DFT results

According to r²SCAN+rVV10, hexagonal dysprosium indate has a frequency of the lowest-lying optical mode of 63 1/cm, a frequency of the highest optical mode at the Γ point (LO–TO splitting included) of 653 1/cm, a total hyperbolic bandwidth of 262 1/cm and a lowest IR-active phonon frequency of 122 1/cm. At the DD-RSH-CAM level, Ca₄Al₂Si₂O₁₁ (space group C2) shows a calculated excess of the smallest direct bandgap over the fundamental bandgap at the DD-RSH-CAM level of 0.00 eV. At the r²SCAN+rVV10 level, Li₂MgH₄ (space group Pbam) shows a bulk elastic modulus of 37 GPa. According to DFT-r2SCAN, sulvanite copper niobium sulfide has a volume per atom of 20.7 Å3/atom. In experiments on Cu3NbS4 (P-43m), the volume is 20.80 Å³/atom (294 K, diffraction).